DFT results

compound, space group, system, experiment, functional, remark, result
rock-salt KBr, Fm-3m, -, a = 6.59 Å (298 K), vdW-DF-cx, -, unit-cell edge length a 6.601 Å
Th3N4, "R-3m, No. 166", -, volume 16.94 Å³/atom (diffraction), optB86b-vdW, -, volume 16.8 Å³/atom
alpha-PbAlO(BO3), -, -, -, PBE, -, aggregate shear modulus 43.4 GPa; tensile modulus (isotropic) 108 GPa; isotropic Poisson's ratio 0.246; elastic stiffness c11 68.1 GPa; elastic stiffness c12 30.9 GPa; elastic stiffness c13 70.3 GPa
Pr2Te4O11, C2/c, -, -, r2SCANh, -, E_f -1.94 eV per atom
inverse spinel CuFe2O4, "Imma, No. 74", -, "CuFe2O4 (phase not stated): formation enthalpy -230.69 kcal/mol (single crystal, 298 K)", PBE+D3, D3 may have made this false, E_f -1.07 eV per atom
Mg7Si4O14(OH)2, "C2, No. 5", -, -, rev-vdW-DF2, -, E_f -2.75 eV per atom
rutile TiO2, -, -, "electronic permittivity 7 (rutile, single crystal, direction not clearly stated)", HSEsol, -, ε∞ 6.05
calomel (HgCl), -, structure from r2SCAN with the rVV10 vdW correction, band gap 3.5 eV, "G0W0 from r2SCAN, plus r2SCAN's shift by spin-orbit coupling", -, computed E_gap 4.00 eV
Ce2O3, "P-3m1, No. 164", -, "formation enthalpy -435 kcal/mol (298 K, combustion calorimetry)", revPBE, -, E_f -3.14 eV per atom
chalcopyrite CuGaSe2, "I-42d, No. 122", -, formation enthalpy -316.6 kJ/mol, vdW-DF3-opt2, -, E_f -0.45 eV per atom
alpha-Mg3Bi2, "P-3m1, No. 164", -, bulk modulus 38.4 GPa (resonant ultrasound spectroscopy), PBE, -, bulk modulus B 36 GPa
rock-salt SrO, "Fm-3m, No. 225", -, zone-centre TO phonon 231 cm⁻¹, MS2, -, νTO(Γ) 224 cm⁻¹
chalcopyrite ZnSnAs2, -, -, -, BEEF-vdW, -, bulk modulus B 50 GPa
TlTaS3, "Pnma, No. 62", -, "a = 9.228, b = 3.503, c = 14.209 Å (diffraction, on the paper's own axes)", HSE06, -, unit-cell edge length a 9.435 Å; b 3.510 Å; c-axis lattice parameter 14.582 Å
columbite CoNb2O6, -, -, -, PBE, -, magnetic moment per atom 0.33 Bohr magnetons per atom
defect stannite HgIn2Te4, -, -, -, HSEsol, -, E_f -0.40 eV per atom
Bi3FeMo2O12, "C2/c, No. 15", -, -, LDA, -, local spin moment on Fe 3.46 μ_B
Al, -, -, "C44 28 GPa (fcc, single crystal, 300 K, literature measurements)", PBE, -, elastic stiffness c33 113 GPa; elastic stiffness c44 33.0 GPa; elastic stiffness c66 33.0 GPa
demicheleite-(Br) (BiSBr), Pnma, -, "BiSBr (Pnma): smallest direct gap 2.03 eV (film, photothermal deflection spectroscopy)", r2SCAN0, -, computed direct band gap 3.74 eV
BaZnP2O7, P-1, -, volume 13.01 Å³/atom (diffraction), PBE0, -, volume 13.4 Å³/atom
Ba2TbNbO6, "I4/m, No. 87", -, -, revPBE+D3, -, ε∞ 4.82
KTP-type RbTiO(PO4), -, -, -, HSE06+D3, -, elastic stiffness c33 181 GPa; elastic stiffness c44 59.1 GPa; elastic stiffness c66 49.8 GPa
Pd3P2S8, "P-3m1, No. 164", structure from r2SCAN with the rVV10 vdW correction, band gap 2.2 eV, HSE06, -, computed E_gap 2.60 eV
hcp Tc, "P6_3/mmc, No. 194", -, "longitudinal speed of sound 6220 m/s (hcp, polycrystal, 298 K), transverse speed of sound 3270 m/s (hcp, polycrystal, 298 K), Debye temperature 411 K (A3)", rev-vdW-DF2, -, P-wave velocity 6.63 km/s; transverse elastic wave velocity 3.54 km/s; TD 485 K